Computed values

Task: estimate the B3LYP result for the (11-20) facet of InN (film 5.4 angstroms in thickness).
Answer: calculated direct gap Eg,dir 1.496 eV
As measured, bulk InN (P63mc) has a band gap of 0.7 eV (photoluminescence).

Q: What does DFT (LDA) give for the (010) surface of MnP-type ZrTe in Pnma (3.7 Å film)?
A: The surface energy is 0.97 J/m².

Task: estimate the DFT (LDA) result for PtAu in R-3m.
Answer: electronic density of states near the Fermi level (within about 0.2 eV) 0.611 states/eV per atom and ⟨vF⟩ 6.276 10⁵ m/s

Q: What does mBJ give for monoclinic Al5InN6 in C2/m?
A: The calculated electronic band gap is 4.52 eV.